First-principles data

Task: estimate the r2SCAN, harmonic result for tetragonal V5MoGe2 (space group P-4m2, #115).
Answer: lowest optical phonon frequency ω_opt(Γ) in r2SCAN (< 0 if imaginary) 139 1/cm, highest Γ-point phonon frequency without LO-TO splitting (r2SCAN) 283 1/cm, minimum r2SCAN phonon frequency at cell-doubling zone-boundary points (negative if imaginary) 94 1/cm, largest imaginary phonon frequency (r2SCAN, given as negative, 0 if none) 0 1/cm, highest lattice vibrational frequency from the r2SCAN meta-GGA 305 1/cm and phonon DOS centroid (r2SCAN) 211 1/cm

Task: estimate the r2SCAN+U result for calcite-type chromium orthoborate (temperature: 300).
Answer: four-phonon contribution to the total scattering rate of heat-carrying phonons at 300 K (BTE, r2SCAN+U) 2.7 % and thermal-conductivity-weighted median phonon mean free path Λ_50 at 300 K (Boltzmann transport, r2SCAN with Hubbard U) 74.0 nm

Task: estimate the DFT (r2SCAN) result for orthorhombic CuFeTeSe (space group Pmm2, #25).
Answer: net magnetization 0.00 μB/atom

Q: What does DD-RSH-CAM with spin-orbit coupling give for hexagonal NbOF (space group P6_3mc, #186)?
A: The computed E_gap is 2.01 eV.

Q: What does r2SCAN+U give for a (011)-oriented surface of monoclinic CaSnW2O8 (space group C2, #5)?
A: The surface energy γ is 0.35 J/m2.

Q: What does an independent-particle absorption spectrum (r2SCAN, shifted to G0W0's gap) give for BaWS4 (space group I41/a) (gap: G0W0, wavelength: 589, thickness: 500)?
A: The computed absorption onset relative to the band gap is 0.09 eV, the RI at 589 nm is 2.55 and the birefringence (λ = 589 nm) is 0.027.

Task: estimate the isotropic Eliashberg theory in r2SCAN result for VMo2C2 (space group R-3m).
Answer: isotropic Eliashberg T_c (r2SCAN, SOC-corrected where applicable) 6.5 K

Q: What does PBE0 give for rhombohedral NaScTi2O6 (space group R3, #146) (remark: without LO-TO splitting)?
A: The highest Γ-point phonon frequency is 696 1/cm.

Task: estimate the r2SCAN0 result for Rb3Ba2ReO4(AsO4)2 (space group I41/acd).
Answer: computed minimum direct energy gap 4.44 eV, calculated density 4.76 g cm⁻³ and decomposition energy (negative if stable) 121 meV per atom

Task: estimate the Boltzmann equation in r2SCAN result for triclinic RbAuAl2Te4 (space group P1, #1).
Answer: proportion of the phonon thermal conductivity due to interband tunnelling at 300 K in r2SCAN 35 %, max/min LTC anisotropy at 300 K (DFT-r2SCAN + BTE) 1.92, smallest principal value of the lattice thermal conductivity tensor at 300 K from the Boltzmann transport equation with r²SCAN 0.17 W/m·K, mean fractional phonon linewidth ⟨Γ/ω⟩ at T = 300 K from r²SCAN 4.9 % and average κ_L at 300 K (BTE, r2SCAN) 0.24 W/m·K

Task: estimate the DFT (r2SCAN) result for tetragonal Mg4RhPt (space group I422, #97).
Answer: ΔH_f -0.58 eV atom⁻¹

Q: What does DFT (r2SCAN) give for a (20-21)-oriented surface of beta-thorium disilicide?
A: The surface energy γ is 1.03 J/m2.

Q: What does HSE06+D3 give for Ta2CS2 (space group P3m1)?
A: The calculated density is 9.80 g cm⁻³ and the decomposition energy (negative if stable) is -33 meV per atom.

Task: estimate the hybrid DFT (HSE06) result for monoclinic SrCaTa2O4N2 (space group P2_1, #4).
Answer: computed E_gap 2.89 eV
As measured, SrCaTa2O4N2 (alloy, I4/mcm) has a band gap of 2.35 eV (diffuse reflectance).

Task: estimate the DFT (r2SCAN) result for a (11-20)-oriented surface of rhombohedral Zn3InPTe3 (space group R3m, #160).
Answer: ionisation energy 5.39 eV

Task: estimate the G0W0@r2SCAN, with spin-orbit coupling where it matters, averaged at 300 K, over all directions result for cubic Tl3NbSe4 (space group I-43m, #217).
Answer: average electron effective mass (G0W0) 1.59 m0

Q: What does r2SCAN+U give for LiFe2CrV2O8 (space group C2221)?
A: The computed E_gap is 0.98 eV.

Q: What does r2SCAN+rVV10 give for a (101)-oriented surface of monoclinic Na2PrAsSeS3 (space group P2_1, #4)?
A: The surface energy γ is 0.38 J/m2.

Q: What does DFT (r2SCAN) give for tetragonal Li2PtGe2 (space group I4_1/amd, #141)?
A: The calculated density is 7.41 g cm⁻³, the decomposition energy (negative if stable) is 8 meV per atom, the cohesion energy is 3.84 eV atom⁻¹ and the electronic density of states at the Fermi level N(E_F) is 0.30 per eV per atom.

Q: What does r2SCAN+rVV10 give for Sc15Os5C19 (space group Cm)?
A: The calculated density is 6.72 g cm⁻³, the decomposition energy (negative if stable) is 27 meV per atom, the cohesion energy is 7.03 eV atom⁻¹ and the electronic density of states at the Fermi level N(E_F) is 0.25 per eV per atom.

Task: estimate the r2SCAN+U result for orthorhombic dititanium trioxide (Ti2O3) (space group Pnma, #62).
Answer: calculated density 4.52 g cm⁻³
Measurements on Ti2O3 (R-3c) find a density of 4.486 g/cm³ (298 K).

Task: estimate the r2SCAN+U result for K2NiO2 (space group I4/mmm).
Answer: lowest optical phonon frequency at Γ 87 1/cm and maximum phonon frequency ω_max at the Gamma point (no NAC) 832 1/cm

Q: What does the Boltzmann equation for a metal (r2SCAN, scaled by Ziman's formula, with PBEsol's spin-orbit correction) give for tetragonal TaMo2 (space group I4/mmm, #139) (spin-orbit: if heavy)?
A: The phonon-limited resistivity at 77 K from the Ziman formula (r2SCAN, including any spin-orbit correction) is 0.52 μΩ-cm.

Q: What does DFT (r2SCAN) give for orthorhombic Cs3AuSi4 (space group Pmmn, #59)?
A: The V/N is 35.5 A^3/atom.